a Pourbaix diagram (r2SCAN, with tabulated energies of ions and oxides) run on δ-YH2 [Fm-3m], pH: 7 finished: Gibbs free energy relative to the stable Pourbaix phases at 0 V and pH 7 = 1.44 eV/atom, fraction of atoms, not counting oxygen and hydrogen, that pass into solution or the gas phase at pH 7 and a potential of 0 V = 100 %, volume of oxygen-bearing solid decomposition products relative to the original volume at 0 V and pH 7 = 0.0